{"formula": "titanium bismuth aluminum oxide (TiBiAl2O6)", "sg": "R3", "xc": "revPBE", "largest spin moment on one atom [μB]": 0.751}
{"formula": "EuGeSi3O9", "sg": "P-6c2", "xc": "PBE+U", "largest spin moment on one atom [μB]": 6.740}
{"formula": "niobium chromium nitride (NbCrN2)", "sg": "P4/mmm", "case": "-3% uniaxial strain parallel to [100]", "xc": "HSE06", "largest spin moment on one atom [μB]": 2.928}
{"formula": "FeMnGe2O6", "sg": "C2/c", "xc": "PBE+U", "largest spin moment on one atom [μB]": 4.620}
{"formula": "barium vanadium niobium oxide (BaV2Nb2O9)", "sg": "Cmc21", "xc": "PBE+U", "largest spin moment on one atom [μB]": 1.910}
{"formula": "nickel oxide (NiO)", "sg": "R-3m", "xc": "LDA", "largest spin moment on one atom [μB]": 1.199, "experiment": "ordered moment 1.8 μB (NaCl type, rhombohedrally distorted, for Ni)"}
{"formula": "NiSO4", "sg": "Cmcm", "xc": "PBE+U", "largest spin moment on one atom [μB]": 1.820, "experiment": "ordered moment 2.1 μB (orthorhombic, for Ni, 4.2 K)"}
{"formula": "brownmillerite-type Fe2Sr2O5", "sg": "Ima2", "case": "magnetic moments reversed on every other (100) plane", "xc": "PBE", "largest spin moment on one atom [μB]": 3.747, "experiment": "Fe2Sr2O5 (Pnma): ordered moment 4.5 μB (for Fe, 77 K)"}
{"formula": "rutile FeF2", "case": "+1% isotropic strain within the (001) plane", "xc": "r2SCAN", "largest spin moment on one atom [μB]": 3.683, "energy relative to the unstrained cell [meV/atom]": 0.587, "mean in-plane stress, positive in tension [GPa]": 1.241, "experiment": "unstrained FeF2 (rutile, P42/mnm): ordered moment 4.05 μB (powder, for Fe, neutron diffraction)"}
{"formula": "FeSr2TeO6", "sg": "I4/m", "xc": "HSE06", "largest spin moment on one atom [μB]": 3.875}
{"formula": "chromium iodide (CrI2)", "sg": "P21", "xc": "SCAN", "largest spin moment on one atom [μB]": 3.798, "experiment": "CrI2 (Cmc21): ordered moment 2.95 μB (for Cr, 8 K, time-of-flight neutron powder diffraction)"}
{"formula": "FeI3O9", "sg": "P63", "xc": "PBE", "remark": "not the ground state", "largest spin moment on one atom [μB]": 3.923, "experiment": "ordered moment 4.08 μB (for Fe, 1.6 K, neutron powder diffraction)"}
{"formula": "potassium manganese oxide (K6MnO4)", "sg": "P63mc", "case": "spin-polarized, FM", "xc": "r2SCAN", "largest spin moment on one atom [μB]": 3.871}
{"formula": "Y-Cr-Fe compound YCr3Fe9", "sg": "Imm2", "xc": "PBE", "largest spin moment on one atom [μB]": 2.170}
{"formula": "yttrium bismuth chromium oxide (YBi3Cr4O14)", "sg": "R-3m", "xc": "PBE+U", "largest spin moment on one atom [μB]": 2.630}
{"formula": "lithium titanium vanadium oxide (Li4TiV3O10)", "sg": "P-4m2", "xc": "PBE+U", "largest spin moment on one atom [μB]": 1.050}